We ran MACE-MPA-0 (machine-learned potential) on C1 Cr1 N2 V2 in Fmmm, no. 69 (biaxially strained by -1% in the (001) plane) and found that its cell volume per atom is 8.4 Å³ per atom.
We ran GGA-PBEsol on C7 Mo2 Ta3 V2 in R3m, no. 160 and found that its cell volume per atom is 10.1 Å³ per atom.
When Co5 Si3 in Cmmm, no. 65 is calculated with r2SCAN-L, the net magnetic moment μ is 0.12 μB per atom.
When Hg1 N3 in P2$_{1}$/c, no. 14 (P = 1.5 GPa) is calculated with HSE06+D3, the maximum distance from Hg to its first-shell neighbors is 2.173 Å and the ΔV/V$_{0}$ is -6.751 %.
When Te4 Zr5 in I4/m, no. 87 is calculated with WC, the N(E) within ~0.2 eV of E$_{F}$ is 0.631 states/eV per atom.
We ran BEEF-vdW on Al1 Ga3 Mg2 Pt4 in C2, no. 5 (remark: doubtful: it includes the strain energy of another functional's geometry) and found that its formation enthalpy is -0.67 eV/atom.
When Cl1 Cs1 O2 in Cmcm, no. 63 is calculated with mTASK, the direction-averaged hole mass m$_{h}$ (harmonic mean) is 2.956 mₑ.
When Ba1 Ca1 H1 P1 in P6$_{3}$mc, no. 186 is calculated with HSE, the formation enthalpy is -0.98 eV/atom.
When C$_{3}$H$_{3}$BrN$_{2}$Se$_{3}$ in P2$_{1}$/m, no. 11 is calculated with mBEEF (remark: doubtful: it includes the strain energy of another functional's geometry), the formation enthalpy is 0.20 eV/atom.
We ran PET-MAD-S 1.6 (machine-learned potential) on Pb1 Sb2 Sr1 Zn1 in Cmc2$_{1}$, no. 36 (remark: without LO-TO splitting) and found that its ω$_{max}$(Γ) is 146 cm⁻¹.
We ran MACE-MPA-0 (machine-learned potential) on Cd5Hg2Te7 in R3m and found that its cell volume per atom is 36.9 Å³ per atom.
When C2 Fe1 Li1 O6 in R$\bar{3}$, no. 148 is calculated with HSE (remark: not the ground state; doubtful: it includes the strain energy of another functional's geometry), the formation enthalpy is -1.67 eV/atom.
We ran r2SCAN+rVV10+SOC on Sr2In6Pb in P-3m1 and found that its N(E) within ~0.2 eV of E$_{F}$ is 0.436 states/eV per atom.
We ran PET-OMat-S (machine-learned potential) on Co2 In1 in P6$_{3}$/mmc, no. 194 (remark: doubtful: the cell is unstable against strain in DFT) and found that its G$_{VRH}$ is 23.36 GPa, its E$_{VRH}$ is 66.18 GPa, its stiffness matrix element C11 is 181.2 GPa, its stiffness matrix element C12 is 159.6 GPa, its stiffness matrix element C13 is 54.21 GPa and its stiffness matrix element C33 is 288.3 GPa.
We ran LDA on S1 Zr1 in P4/nmm, no. 129 and found that its cell volume per atom is 16.9 Å³ per atom. Measurements on S1 Zr1 (P4/nmm) find a volume of 19.88 Å³/atom (diffraction).
We ran BEEF-vdW on Ge1 V5 in Cmmm, no. 65 and found that its formation enthalpy is -0.17 eV/atom.
We ran r²SCAN on Li3NbS3Se in R3m and found that its conduction-band effective mass is 1.82 mₑ.
When Mg3La2O6 in R3m is calculated with HSE, the calculated E$_{g}$^dir is 2.474 eV and the direction-averaged hole mass m$_{h}$ (harmonic mean) is 2.514 mₑ.
When Hg4 Se5 Sn1 in R$\bar{3}$m, no. 166 is calculated with r²SCAN, the cell volume per atom is 24.3 Å³ per atom.
When Cr2 V3 in I4/mmm, no. 139 is calculated with r2SCAN+rVV10, the N(E) within ~0.2 eV of E$_{F}$ is 1.163 states/eV per atom.
When Hg1 Se7 Te1 Zn7 in P3m1, no. 156 (uniaxial [0001] strain of +2%, laterally clamped) is calculated with PET-OMat-S (machine-learned potential), the total energy per atom referenced to zero strain is 3.074 meV/atom and the uniaxial stress (tension positive) is 1.924 GPa.
When Co4 Ni1 in I4/mmm, no. 139 (same cell size and shape as NiCu$_{4}$) is calculated with r²SCAN, the N(E) within ~0.2 eV of E$_{F}$ is 0.827 states/eV per atom, the spin polarisation near the Fermi level is -68.61 % and the maximum spin magnetic moment on a single atom is 1.974 μB.
When Mg1 Pb3 S5 Sn1 in R3m, no. 160 is calculated with MACE-MPA-0 (machine-learned potential), the formation enthalpy is -0.65 eV/atom.
When SnCl2F in I4/mmm is calculated with TASK (remark: doubtful), the direction-averaged hole mass m$_{h}$ (harmonic mean) is 0.560 mₑ.
We ran r²SCAN on Mn2AlZn in P4/mmm and found that its net magnetic moment μ is 1.54 μB per atom.
We ran LDA on Al1 K1 S1 Se1 in P$\bar{1}$, no. 2 (P$\bar{1}$-type order, 43% pairs of dissimilar atoms) (remark: doubtful: it includes the strain energy of another functional's geometry) and found that its energy relative to the C2 ordering is -1.354 meV/atom.
We ran r²SCAN on HfCuSi2 in P4/nmm and found that its calculated band gap E$_{g}$ is 0.00 eV.
We ran GGA-PBEsol on KNaNb2S6 in Pmm2 and found that its formation enthalpy is -0.94 eV/atom.
We ran PET-MAD-S 1.6 (machine-learned potential) on O2 Si1 in P2$_{1}$, no. 4 (shear strain of +3% between the [100] and [010] directions) and found that its total energy per atom referenced to zero strain is 1.151 meV/atom and its τ is 0.815 GPa.
We ran GGA-PBEsol on Li4 Sc3 Te8 Y1 in C2/m, no. 12 and found that its direction-averaged hole mass m$_{h}$ (harmonic mean) is 0.235 mₑ, its G$_{VRH}$ is 29.31 GPa, its E$_{VRH}$ is 72.94 GPa, its Poisson's ratio ν$_{H}$ in the Hill approximation is 0.244 and its polycrystalline P-wave velocity is 4.078 km s⁻¹.
When Co3 Cu4 Fe3 in P3m1, no. 156 (same cell size and shape as Fe$_{3}$Co$_{3}$Pd$_{4}$) is calculated with r²SCAN, the net magnetic moment μ is 1.45 μB per atom.
When Nb2 Re1 S8 W1 in Amm2, no. 38 is calculated with rVV10, the cell volume per atom is 19.0 Å³ per atom.